Simulation summary

tetragonal potassium orthovanadate (I-42m, #121) was studied in LC-ωPBE, where its computed smallest valence-to-conduction band gap at the same k-point equals 10.69 eV.

Within optB88-vdW, Ta4Al (I4/m) is found to have a volume per atom of 17.9 Å^3/atom.

orthorhombic MgCuZn2O4 (Pmm2, #25) was studied in r²SCAN-L, where its maximum atom-resolved spin moment equals 0.609 μB.

Within AM05, In3Al2AsSb4 (R3m) (at 1 GPa) is found to have a volume per atom of 30.7 Å^3/atom.

Within r²SCAN, rhombohedral In2Al3As3P2 (R3m, #160) (under 4.5 GPa) is found to have a static k value of 10.6.

Within r²SCAN, triclinic AlPS2TeSe (P1, #1) ((2+2) SL) is found to have a static k value of 8.3.

beta-BaHfP2O8 (biaxial ε_∥ = -1.5%, (0001) plane) was studied in MACE-MPA-0 (machine-learned potential), where its volume per atom equals 15.4 Å^3/atom.

cubic La2InSi (Fm-3m, #225) (at the lattice parameters of La2InGa) was studied in GGA-PBEsol, where its density of states within about 0.2 eV of the Fermi energy equals 0.879 states/eV per atom, its average electron speed at the Fermi level equals 3.831 10⁵ m/s, its free-carrier plasma energy averaged over all directions equals 4.123 eV and its ρ × λ (directional average) equals 15.63 10⁻¹⁶ Ω m².

Within r²SCAN+SOC, tetragonal Na2AlGaSe4 (I-42m, #121) is found to have a formation energy of -1.10 eV/atom.

orthorhombic Ti2ZnGe3 (Amm2, #38) was studied in LDA, where its density of states within about 0.2 eV of the Fermi energy equals 0.519 states/eV per atom.

Within GGA-PBEsol, tetragonal ordered Ta0.625Nb0.375 (P4/mmm, #123) is found to have a formation energy of 0.00 eV/atom.

LiTlHfF6 (P312) was studied in r²SCAN, where its electron effective mass equals 0.95 mₑ.

Within r²SCAN, orthorhombic Ta2PdSi2 (Immm, #71) (at the lattice parameters of Zr2PdSi2) is found to have a density of states within about 0.2 eV of the Fermi energy of 0.306 states/eV per atom.

Within r²SCAN, NbPt3 (P4/mmm) is found to have a 300 K lattice-scattering resistivity in the basal plane of 9.468 μΩ cm, a c-axis electron-phonon resistivity at room temperature of 27.91 μΩ cm, a total EPC strength λ of 0.550 and an electron mean free path (EMFP) at room temperature of 6.154 nm.

Within GGA-PBEsol, GeSi3 (C2/m) (remark: without LO-TO splitting) is found to have an ω_max(Γ) of 499 cm^-1. When Si0.75Ge0.25 (diamond-type random alloy, Fd-3m) is measured, the highest zone-centre phonon is 502 cm⁻¹ (film, 300 K, Raman scattering).

Within LDA, rhombohedral LuFeO3 (R-3c, #167) is found to have a net magnetic moment μ of 0.61 μB per atom. Experimentally, LuFeO3 (orthoferrite, Pnma) has a saturation moment per atom of 0.0108 μB (in a saturating field, weak ferromagnetic moment of canted antiferromagnet).